{"compound": "C2 Nb1 Si1", "space_group": "P3m1, trigonal", "method": "PET-OMat-S (machine-learned potential)", "wavenumber of the lowest-lying optical phonon at the Brillouin zone centre (negative if imaginary) [cm-1]": 31.70}
{"compound": "CoNi2Pt", "space_group": "P2/m", "method": "PBEsol", "mean Pt-site bond distance (CN = 12) [Å]": 2.554}
{"compound": "Ge1 Hf1 Si1 Zr1", "space_group": "Pmmm, orthorhombic", "method": "r2SCAN", "density of electronic states g(E) within roughly 0.2 eV on either side of the Fermi level [states/eV per atom]": 0.350, "mean Fermi velocity ⟨vF⟩ [10⁵ m/s]": 4.944}
{"compound": "Ba2FeNbO6", "space_group": "P4/mmm", "system": "+3.6% uniaxial strain along [001]", "method": "PET-OMat-S (machine-learned potential)", "remark": "not the ground state", "E_strain [meV/atom]": 7.698, "uniaxial tensile stress (negative in compression) [GPa]": 4.657}
{"compound": "B2 AlRu", "space_group": "Pm-3m", "method": "MACE-MPA-0 (machine-learned potential)", "arithmetic mean of the Voigt and Reuss shear moduli [GPa]": 120.6, "aggregate Young's modulus Y (VRH) [GPa]": 298.6, "c11 [GPa]": 354.8, "c12 [GPa]": 107.8, "c44 [GPa]": 118.7, "ν (Hill average)": 0.238, "experiment": "shear modulus 106 GPa (polycrystal, experimental column of Table 8), Young's modulus 271 GPa (polycrystal, experimental column of Table 8), Poisson's ratio 0.28 (polycrystal, experimental column of Table 8)"}
{"compound": "Sr2HfRuO6", "space_group": "P4/mbm", "system": "+2% biaxial strain in the (001) plane, other dimensions held", "method": "LDA", "density of electronic states g(E) within roughly 0.4 eV on either side of the Fermi level [states/eV per atom]": 0.406, "E_strain [meV/atom]": 12.20, "direction-averaged in-plane stress σip (positive for tension) [GPa]": 7.920}
{"compound": "bcc Ta", "method": "optB88-vdW", "mean atomic volume [Å^3/atom]": 18.2, "experiment": "volume 18.01 Å³/atom (diffraction)"}
{"compound": "MoO3-II", "space_group": "P21/m", "method": "HSE06@PBE", "calculated Eg^dir [eV]": 4.349, "experiment": "MoO3 (orthorhombic alpha-MoO3, Pnma): smallest direct gap 3.2 eV (nanostructure, diffuse reflectance spectroscopy)"}
{"compound": "InAl2P3", "space_group": "R3", "method": "PBE", "calculated bandgap energy [eV]": 1.70}
{"compound": "Ag1 Cr1 Se2", "space_group": "R3m, rhombohedral", "method": "PBE", "mean atomic volume [Å^3/atom]": 21.4, "experiment": "volume 20.66 Å³/atom (4 K, diffraction)"}
{"compound": "Ag1 Cu1 Ni4 Sn2", "space_group": "Pm, monoclinic", "method": "PBEsol", "density of electronic states g(E) within roughly 0.2 eV on either side of the Fermi level [states/eV per atom]": 0.603}
{"compound": "Mg4 S1 Se1 Te2", "space_group": "Pm, monoclinic", "method": "SevenNet-0 (machine-learned potential)", "remark": "without LO-TO splitting", "highest Γ-point phonon frequency [cm-1]": 314}